DFT results

Crystal  experimental value  Functional  Atomic volume [A^3/atom]
cubic lithium sulfide  volume 15.62 Å³/atom (diffraction)  vdW-DF-cx  15